Calculated properties

When the (110) surface of BiNbO<sub>4</sub> (bismuth niobate) in Cmc2<sub>1</sub> (7.6 Å thick layer) is calculated with hybrid DFT (HSE06) (remark: doubtful), the E<sub>vac</sub> − E<sub>VBM</sub> is 7.60 eV. When the (010) cotunnite-type europium(II) chloride surface (6.6 Å thick layer) is calculated with DFT (r2SCAN), the E<sub>vac</sub> − E<sub>VBM</sub> is 4.03 eV. When the (001) RuSeTe surface in P2<sub>1</sub>3 (9.2 Å thick layer) is calculated with HISS, the E<sub>vac</sub> − E<sub>VBM</sub> is 5.64 eV. When the (11-20) surface of Na2Li2CaBi2 in R-3m (4.9 Å film) is calculated with DFT-PBEsol, the E<sub>vac</sub> − E<sub>VBM</sub> is 3.18 eV. We ran DFT (LDA) on the (11-20) surface of MgPb<sub>3</sub>S<sub>4</sub> (magnesium lead sulfide) in R-3m (8.1 Å thick layer) and found that its E<sub>vac</sub> − E<sub>VBM</sub> is 5.04 eV. We ran DFT (r2SCAN) on the (100) Mg<sub>3</sub>S<sub>2</sub>Se surface in Immm (5.6 Å thick layer) and found that its E<sub>vac</sub> − E<sub>VBM</sub> is 4.83 eV. When the (001) anticotunnite lithium oxide surface (11.7 Å thick layer) is calculated with EV93, the E<sub>vac</sub> − E<sub>VBM</sub> is 3.43 eV. We ran hybrid DFT (HSE06) on the (100) surface of Cs2HgClBr3 in Immm (5.4 Å film) and found that its E<sub>vac</sub> − E<sub>VBM</sub> is 6.12 eV. We ran r2SCAN+D4 on the (100) surface of FrCuO (francium copper oxide) in Cmcm (12.2 Å thick layer) and found that its E<sub>vac</sub> − E<sub>VBM</sub> is 2.14 eV. When the (010) surface of AgMnO<sub>4</sub> (silver permanganate) in P2<sub>1</sub>/c (12.5 Å thick layer) is calculated with DFT (r2SCAN), the E<sub>vac</sub> − E<sub>VBM</sub> is 6.57 eV. When CeO2 (Fm-3m) is measured, the ionisation energy is 7.55 eV (film, (111) face, photoelectron spectroscopy). We ran DFT (r2SCAN) on the (111) surface of ceria (CeO2) in Fm-3m (6.2 Å film) and found that its E<sub>vac</sub> − E<sub>VBM</sub> is 6.48 eV. We ran r2SCAN+SOC on the (010) Ba<sub>2</sub>CN<sub>2</sub>Br<sub>2</sub> surface in C2/m (11.5 Å thick layer) and found that its E<sub>vac</sub> − E<sub>VBM</sub> is 4.69 eV. When the (10-10) surface of Cs2SnHgBr6 in R-3 (9.2 Å film) is calculated with DFT (r2SCAN) (remark: doubtful: the cells may differ in a second way, such as a distortion that only some of them made, so their differences needn't come from the stated change), the E<sub>vac</sub> − E<sub>VBM</sub> is 6.07 eV. We ran TM on the (11-20) ordered In<sub>0.5</sub>Ga<sub>1.5</sub>NAs surface in P3m1 (3.6 Å thick layer) and found that its E<sub>vac</sub> − E<sub>VBM</sub> is 5.39 eV. When the (11-20) ordered Mg<sub>0.5</sub>Hg<sub>0.5</sub>S surface in R-3m (3.9 Å thick layer) is calculated with hybrid DFT (HSE06), the E<sub>vac</sub> − E<sub>VBM</sub> is 6.87 eV. We ran TM on the (100) surface of Li5CuO4 in C2/m (8.9 Å film) and found that its E<sub>vac</sub> − E<sub>VBM</sub> is 5.51 eV. When the (010) surface of BeZnS<sub>2</sub> (beryllium zinc sulfide) in Cm (9.0 Å thick layer) is calculated with r2SCAN+D4, the E<sub>vac</sub> − E<sub>VBM</sub> is 6.51 eV. When the (100) NaLiSeO<sub>4</sub> surface in I-4 (13.2 Å thick layer) is calculated with DFT (r2SCAN), the E<sub>vac</sub> − E<sub>VBM</sub> is 7.86 eV. When the (11-20) surface of ScPo (scandium polonide) in P6<sub>3</sub>/mmc (8.0 Å thick layer) is calculated with DFT (r2SCAN), the E<sub>vac</sub> − E<sub>VBM</sub> is 3.54 eV. When the (010) surface of Pb4SSe3 in C2/m (10.7 Å film) is calculated with hybrid DFT (HSE06), the E<sub>vac</sub> − E<sub>VBM</sub> is 4.79 eV. We ran DFT (r2SCAN) on the (100) ordered CdS<sub>0.4</sub>Se<sub>0.6</sub> surface in I-4m2 (8.5 Å thick layer) and found that its E<sub>vac</sub> − E<sub>VBM</sub> is 6.03 eV. When the (100) CaMgSi<sub>2</sub>P<sub>4</sub> surface in I-4 (15.8 Å thick layer) is calculated with TASK, the E<sub>vac</sub> − E<sub>VBM</sub> is 5.56 eV. We ran optB88-vdW on the (11-20) surface of HgAs2 in P-3m1 (9.2 Å film) and found that its E<sub>vac</sub> − E<sub>VBM</sub> is 4.76 eV. We ran DFT-PBEsol on the (010) Ga<sub>2</sub>AlPAs<sub>2</sub> surface in Imm2 (5.9 Å thick layer) and found that its E<sub>vac</sub> − E<sub>VBM</sub> is 5.40 eV.